[r²SCAN] YIrWO6 in Pna21, no. 33: average volume per atom = 12 Å³/atom
[r2SCAN+U] Na4Mn11O24 in P1, no. 1: average volume per atom = 11 Å³/atom
[r²SCAN] In18WN20 in P21/m, no. 11: average volume per atom = 16 Å³/atom
[r²SCAN] Ba3SnO5 in C2, no. 5: average volume per atom = 18 Å³/atom
[r²SCAN] Mg2ZnB30C6N24 in P-3, no. 147: average volume per atom = 9 Å³/atom
[r2SCAN+rVV10] Y4PoTe5 in Pmc21, no. 26: average volume per atom = 31 Å³/atom
[r²SCAN] TcC in P-6m2: average volume per atom = 10 Å³/atom
[r²SCAN] Ce2Mo3O12 in C2/c: average volume per atom = 15 Å³/atom
[r²SCAN] LuCuO2 in R-3m, no. 166: average volume per atom = 15 Å³/atom
[HSE] ordered Mg0.5Hg0.25Zn0.25O in Pmn21, no. 31: average volume per atom = 13 Å³/atom
[GGA-PBEsol] TiV5W3Ag in P4/nmm, no. 129: average volume per atom = 14 Å³/atom
[GGA-PBEsol] NdCoSi in P4/nmm, no. 129: average volume per atom = 18 Å³/atom
[r2SCAN+rVV10] Cs3BiO in P31, no. 144: average volume per atom = 40 Å³/atom
[HSE] Cs2WNBr5 in I4mm, no. 107: average volume per atom = 36 Å³/atom
[r²SCAN] KHf2N3 in P-3m1, no. 164: average volume per atom = 14 Å³/atom
[r2SCAN+rVV10] Cd4BeS5 in I-4, no. 82: average volume per atom = 22 Å³/atom
[r²SCAN] TiV4WAg2 in P4/nmm, no. 129: average volume per atom = 15 Å³/atom
[r2SCAN+rVV10] KAlTe2 in I4/mcm: average volume per atom = 32 Å³/atom
[r2SCAN+rVV10] RbH in Pm-3m: average volume per atom = 22 Å³/atom [measured: RbH (Fm-3m): volume = 27.50 Å³/atom (diffraction)]
[r2SCAN+rVV10] CsGaSe2-mC16: average volume per atom = 33 Å³/atom
[r²SCAN] LaO in P3m1, no. 156: average volume per atom = 17 Å³/atom
[r2SCAN+rVV10] AuIn31P31I in R3m: average volume per atom = 26 Å³/atom
[r²SCAN] LiP3H2 in Cc: average volume per atom = 17 Å³/atom
[r²SCAN] Li4Bi3SbSe8 in R-3m, no. 166: average volume per atom = 24 Å³/atom